DFT results

When MgScCuAg3 (space group R3m) is calculated with r2SCAN+D3(BJ)-ATM+SOC, the formation energy from the elements is -0.11 eV per atom. When AlZn₂Au (space group I-4m2) is calculated with DFT (PBEsol), the V/N is 15.1 Å³/atom. When Cu3Co4Ge2 (space group P-3m1) is calculated with r2SCAN meta-GGA (remark: doubtful), the softest optical mode frequency at q = 0 (negative if unstable) is 94.60 cm⁻¹. We ran r2SCAN meta-GGA on HgZn3SeTe3 (space group P3m1) (remark: doubtful: the gap is so narrow that the bands may be inverted) and found that its harmonic average of the effective mass of holes over crystal directions is 0.168 m0. We ran DFT-LDA on Te₄Sb₃AsBr₄ (space group Cm) and found that its harmonic average of the effective mass of holes over crystal directions is 0.613 m0. When CuLiTe (space group F-43m) is calculated with PET-OMat-S (machine-learned potential), the formation energy from the elements is -0.49 eV per atom. When Sn2TiS2Se4 (space group P-3m1) (+3% biaxial strain in the (0001) plane) is calculated with MACE-MPA-0+D3(BJ) (machine-learned potential), the strain energy per atom is 16.39 meV atom⁻¹ and the avg. in-plane stress (+ = tension) is 3.596 GPa. When AgBC₄N₄ (space group P-43m) (+2.25% uniaxial strain along [111]) is calculated with r2SCAN meta-GGA, the a is 5.747 Å, the density is 1.950 g/cm^3, the mean nearest-neighbor separation is 1.301 Å, the min. N–1NN distance is 1.151 Å, the maximum first-shell bond length around nitrogen is 1.151 Å and the mean lateral strain ε_lat is -1.043 %. When unstrained AgBC4N4 (P-43m) is measured, a = 5.732 Å (single crystal, single-crystal X-ray diffraction). When unstrained AgBC4N4 (cubic, P-43m) is measured, the density is 1.964 g/cm³ (X-ray density). When SnCsO₆I (space group P312) is calculated with PBE0+SOC, the B0 is 52 GPa. When YAsO₃ (space group R3m) is calculated with DFT (PBEsol), the formation energy from the elements is -2.44 eV per atom. When AgRhGeS4 (space group Imma) is calculated with GW (G0W0@r2SCAN), the calculated minimum direct energy gap is 1.522 eV. When Mg2NF (space group I41/amd) (at 5 GPa) is calculated with r2SCAN meta-GGA, the volume change is -4.191 %.